DFT results

Compound & Symmetry & observed & Method & Remark & Result \\
\hline
tetragonal ScPtPd$_2$ & P4/mmm & - & r²SCAN & - & N(E) within ~0.2 eV of E$_F$ 0.674 states/eV per atom; average Fermi velocity 3.881 10⁵ m/s; orientationally averaged unscreened plasma frequency 5.023 eV; Drude plasma frequency for light polarized in the basal plane 4.691 eV; ħω_p,c 5.629 eV; bulk resistivity × MFP, directional mean 11.52 10⁻¹⁶ Ω m² \\
FeAu3 & Pmmn & FeAu3 (alloy, Fm-3m): ordered moment = 3 μB (for Fe, SQUID magnetometry) & AM05 & - & N(E) within ~0.2 eV of E$_F$ 0.876 states/eV per atom; spin polarization P close to the Fermi level -65.44 %; largest single-site spin moment (m$_{max}$) 3.094 Bohr magnetons \\
CrSi2-type niobium digermanide & - & - & PBEsol+SOC & doubtful: the average over energy may be far from the value at the Fermi level itself, and can even change the other way & N(E) within ~0.2 eV of E$_F$ 0.414 states/eV per atom \\
Sc2Zr3Zn2 & R3m & - & HSE06 & doubtful: the average over energy may be far from the value at the Fermi level itself, and can even change the other way & N(E) within ~0.2 eV of E$_F$ 0.298 states/eV per atom \\